We ran r2SCAN+U on Na<sub>2</sub>Li<sub>2</sub>Cr<sub>3</sub>F<sub>12</sub> (space group P4<sub>2</sub>/n, tetragonal) and found that its volume is 11.2 Å^3/atom.

We ran r²SCAN on AlTaN<sub>2</sub> (space group P6<sub>3</sub>/mmc, hexagonal) and found that its volume is 9.4 Å^3/atom.

When EuPd<sub>2</sub>AuSb (space group P4/nmm, tetragonal) is calculated with r²SCAN, the volume is 21.7 Å^3/atom.

When Tl2CuNiCl6 (space group I4/mmm) is calculated with r2SCAN+U, the volume is 23.3 Å^3/atom.

We ran PBE on anatase-type ZrO<sub>2</sub> and found that its volume is 14.6 Å^3/atom. Measurements on ZrO2 (P21/c) find a volume of 11.73 Å³/atom (298 K, diffraction).

We ran HSEsol on K<sub>2</sub>CdSiS<sub>4</sub> (space group C222, orthorhombic) and found that its volume is 23.4 Å^3/atom.

When Y166 (space group P6/mmm) is calculated with r2SCAN+rVV10, the volume is 19.2 Å^3/atom.

We ran r2SCAN+U on Be<sub>3</sub>Fe<sub>2</sub>Zr<sub>3</sub>O<sub>12</sub> (space group Ia-3d, cubic) and found that its volume is 9.6 Å^3/atom.